compound  space group  case  theory  remark  cell volume per atom [Å³ per atom]  experiment
Ti3Al5  Pmm2  -  DFT (LDA)  -  15.7  -
YGe3  Cmcm  -  MACE-MPA-0 (machine-learned potential)  -  21.1  -
Sc2O  P63mc  -  DFT-PBEsol  -  15.2  -
YLuCo2C2  Fmmm  -  hybrid DFT (HSE06)  doubtful  15.3  -
Ca2Pd3In  R-3m  -  rVV10  -  21.1  -
Si7C  I-42m  -  DFT-PBEsol  -  17.0  -
Ga4B2PSb5  P3m1  -  r2SCAN0  -  23.2  -
Fr2RhF5  P4/mmm  biaxial ε∥ = -3%, (001) plane  r2SCAN+D3(BJ)  -  21.7  -
Mo2PdTe3Se3  R3  -  r2SCAN+rVV10  -  24.6  -
KScZr2O6  Imm2  -  DFT-PBEsol  -  12.8  -
CO2  R-3m  -  MACE-MPA-0+D3(BJ) (machine-learned potential)  -  17.9  CO2 (Pa-3): volume = 14.82 Å³/atom (150 K, diffraction)
HfSeTe  P3m1  biaxial ε∥ = +2%, (0001) plane  rVV10  -  29.5  -
VAu  Pmma  -  DFT (r2SCAN)  -  15.1  -
LaAgF4  P4/mmm  -  DFT-PBEsol  -  15.7  -
Cs2ZnCl4  I4/mmm  -  PBE0  -  31.7  -
Ra3SrO4  Cmmm  -  hybrid DFT (HSE06)  -  21.8  -